DFT results

Mo5Ta4Zr in P4/mmm | r²SCAN | ε2 at 0.5 eV excluding the intraband (Drude) term: 80 | ε2 at 0.75 eV excluding the intraband (Drude) term: 39 | ε2 at 1 eV excluding the intraband (Drude) term: 32 | ε2 at 1.25 eV excluding the intraband (Drude) term: 31 | ε2 at 1.5 eV excluding the intraband (Drude) term: 17 | ε2 at 2 eV excluding the intraband (Drude) term: 16
In5LaMg in P4/mmm | r²SCAN | reflectance (λ = 450 nm): 64 % | reflectance (λ = 550 nm): 71 % | reflectance (λ = 633 nm): 74 % | reflectance (λ = 650 nm): 75 %
AgCuF6Zn in C2/c | r²SCAN+U | maximum sphere-projected spin moment: 0.81 μ_B | ΔE (lowest non-altermagnetic order minus lowest altermagnetic order): -8.6 meV per magnetic atom
F5LiRu in C2/c | HSE | calculated smallest direct gap: 2.69 eV
KBrF6 (potassium hexafluorobromate(V)) in R-3m | r²SCAN | atomic volume: 15.1 A^3/atom
CsLaTe2 in P6_3/mmc | r²SCAN+rVV10 | splitting of the top two valence bands: 0.00 eV
Ge2Pu in I4_1/amd | r²SCAN | enthalpy of formation: -0.48 eV atom⁻¹
Bi2In6Sn in C2/m | r²SCAN+rVV10 | reflectance (λ = 450 nm): 77 % | reflectance (λ = 550 nm): 81 % | reflectance (λ = 633 nm): 81 % | reflectance (λ = 650 nm): 81 %
Cs2K2NaO6Re in C2/m | r²SCAN shifted to the HSE06 gap | refractive index at 589 nm for light polarized along b: 2.02 | refractive index n for 589 nm light polarised nearly normal to the b–c plane: 2.03 | principal index of refraction at λ = 589 nm with vibration direction 5° from c: 2.08
Bi2Co2ScTa in Pmn2_1 | r²SCAN | calculated smallest direct gap: 0.91 eV | calculated band-gap energy (incl. SOC): 0.86 eV
FeGe2MgO6 in C2/c | r²SCAN+U | enthalpy of formation: -2.10 eV atom⁻¹
GdIn in Pmmm | r²SCAN | atomic volume: 26.9 A^3/atom; vs expt.: GdIn (P4/mmm): volume = 26.70 Å³/atom (diffraction)
F8Hg2KY in Pmmm | r²SCAN | enthalpy of formation: -2.77 eV atom⁻¹
O6PdSr2Ti in I4/m | r²SCAN | in-plane (ab) hole effective mass: 3.7 m₀ | hole effective mass along c: 1.8 m₀
Cl6Cu4FV in Cm | HSE | calculated smallest direct gap: 1.07 eV
Tl3ScPu2Se6 in C2/m | r²SCAN+rVV10 | enthalpy of formation: -1.41 eV atom⁻¹